- tetragonal B3As2Sb (space group No. 119): evGW0@r2SCAN calculated minimum direct band gap 1.612 eV
- tetragonal CdAgNaGeSe4 (space group No. 82), +0.5% [100] uniaxial strain: DD-RSH-CAM calculated minimum direct band gap 2.332 eV
- CaCdBr2 (space group R-3m): AM05 calculated minimum direct band gap 2.120 eV
- rhombohedral LaAgO2 (space group No. 166): HSE06 hybrid DFT calculated minimum direct band gap 4.293 eV
- BaTiO3 (space group C2221): HSE06 hybrid DFT calculated minimum direct band gap 3.687 eV; vs experimental value: BaTiO3 (tetragonal, P4mm): smallest direct gap = 3.05 eV (single crystal, 298 K, from k^2 extrapolation, optical absorption edge)
- rhombohedral Ga3AlMg2O8 (space group No. 166): HISS calculated minimum direct band gap 6.435 eV
- tetragonal GeS2 (space group No. 137), [100], [001] shear strain component = +3.6%: HSE06+D3(BJ) calculated minimum direct band gap 2.543 eV
- orthorhombic AgYS2 (space group No. 19), constrained to the YAgSe2 lattice: vdW-DF2 (remark: doubtful) calculated minimum direct band gap 2.193 eV
- rhombohedral MgCaAsCl (space group No. 166): HSE06+D3(BJ) calculated minimum direct band gap 3.379 eV, direction-averaged hole mass mh (harmonic mean) 0.508 m_0
- monoclinic SnCaAs2O8 (space group No. 12), constrained to the CaSnP2O8 lattice: WC calculated minimum direct band gap 2.890 eV
- rhombohedral ZnMg6S2Se5 (space group No. 160): HSE06 hybrid DFT calculated minimum direct band gap 3.077 eV, direction-averaged hole mass mh (harmonic mean) 0.547 m_0
- MgCu2SiSeTe3 (space group Cm): HISS calculated minimum direct band gap 2.110 eV
- orthorhombic Mg2CaSe3 (space group No. 71): HSE06 hybrid DFT calculated minimum direct band gap 3.221 eV
- Be4Se3O (space group P-43m), on the lattice of Be4S3O: r2SCAN meta-GGA calculated minimum direct band gap 2.035 eV
- rhombohedral Al2CO (space group No. 166), at 3 GPa: DFT (PBEsol) calculated minimum direct band gap 0.654 eV
- tetragonal Al2GaScN4 (space group No. 111), -3% [001] uniaxial strain: SCAN calculated minimum direct band gap 3.881 eV
- tetragonal AlAu2BSe4 (space group No. 82): HSE06 hybrid DFT calculated minimum direct band gap 1.301 eV
- KCdSbCl6 (space group P312), -3% biaxial strain in the (0001) plane, other dimensions held: HSE06 hybrid DFT calculated minimum direct band gap 4.306 eV, strain energy Es 9.164 meV/atom, average in-plane stress (tensile positive) -1.637 GPa
- rocksaline MoMgN2, -1.5% equibiaxial strain in (10-10): DSH calculated minimum direct band gap 2.286 eV
- Mg2ZnO3 (space group P-3m1), on the lattice of Mg2CdO3: WC calculated minimum direct band gap 2.384 eV
- cubic AgLiSe (space group No. 216): DFT (PBEsol) (remark: doubtful: the gap is so narrow that the bands may be crossed or inverted) calculated minimum direct band gap 0.141 eV
- ZrSeS (space group P2/m): r2SCAN+SOC calculated minimum direct band gap 0.920 eV
- trigonal Al3GaN4 (space group No. 156): WC calculated minimum direct band gap 3.305 eV; vs experimental value: Al0.75Ga0.25N (alloy, wurtzite, P63mc): band gap = 5.25 eV (film, 300 K, deep-UV photoluminescence)
- SrCaS2 (space group P4/mmm), +3% biaxial strain in the (001) plane: r2SCANh calculated minimum direct band gap 3.515 eV